First-principles data

compound & symmetry & system & experiment & method & remark & volume [Å³/atom] \\
\hline
CsAu$_{3}$S$_{2}$ & P-3m1, No. 164 & - & volume = 28.11 Å³/atom (diffraction) & rMS-RPBEl & - & 37.1 \\
Mg3NSb & Pm-3m & - & - & MACE-MPA-0+D3(BJ) (machine-learned potential) & - & 16.0 \\
YTi2 & R-3m & - & - & optPBE-vdW & - & 21.6 \\
TiRh$_{4}$ & I4/mmm, No. 139 & - & - & DFT-LDA & - & 13.5 \\
aluminium tantalate & C2/c, No. 15 & - & AlTaO4 (C2/m): volume = 11.73 Å³/atom (diffraction) & MACE-MPA-0 (machine-learned potential) & doubtful & 9.9 \\
tetragonal Fe2B & I4/mcm & at 16 GPa & Fe2B (I4/mcm) at ambient pressure: volume = 9.24 Å³/atom (diffraction) & HSE03 & - & 8.8 \\
Zr$_{6}$Sn$_{2}$O & P-3m1, No. 164 & - & - & r2SCAN meta-GGA & - & 20.0 \\
NbMnFe & Imma, No. 74 & - & - & r2SCAN meta-GGA & - & 12.7 \\
CdHgSeTe & Pm, No. 6 & -1.6% uniaxial strain along [001] & - & Stillinger-Weber (force field) & - & 30.6 \\
MnCoSe$_{2}$ & P-4m2, No. 115 & - & - & SCAN+rVV10 & doubtful & 22.3 \\
TiNiCuAl & P6$_{3}$mc, No. 186 & - & - & DFT (PBEsol) & - & 13.3 \\
TaPt$_{2}$SSe$_{5}$ & P3m1, No. 156 & at 1 GPa & - & HSE06+D3(BJ) & - & 19.3 \\
KBaHgAs & F-43m, No. 216 & - & - & PBEsol+D3(BJ) & - & 29.0 \\
FrAgCuPo$_{2}$ & I-4m2, No. 119 & - & - & OFR2 & - & 32.2 \\
Ti$_{2}$HfSn & Cmcm, No. 63 & - & - & r2SCAN meta-GGA & - & 19.0 \\
SrZnPdGe$_{2}$ & I-4m2, No. 119 & - & - & r2SCAN meta-GGA & - & 19.8 \\
PbBeSnTe3 & Imm2 & - & - & MACE-MPA-0 (machine-learned potential) & - & 30.2 \\
A15 Ta$_{3}$Sn & - & -3.6% biaxial strain in the (001) plane & unstrained Ta3Sn (Pm-3n): volume = 18.36 Å³/atom (diffraction) & HSE06 hybrid DFT & - & 17.7 \\
GaAl$_{2}$As$_{3}$ & I-4m2, No. 119 & at 2 GPa & - & GFN1-xTB (tight binding) & - & 21.8 \\
BaCaMg2 & P4/mmm & - & - & DFT (PBEsol) & - & 34.4 \\
niobium subcarbide & P-3m1, No. 164 & - & - & HSE06 hybrid DFT & - & 13.9 \\
Zn$_{6}$Se$_{5}$Te & P3m1, No. 156 & - & - & PET-MAD-S 1.6 (machine-learned potential) & - & 23.7 \\
TaRuCoAl & P4mm & - & - & MS-B86bl & - & 13.8 \\
MgHg2ZnTe4 & R3m & - & - & DFT (PBEsol) & - & 32.5 \\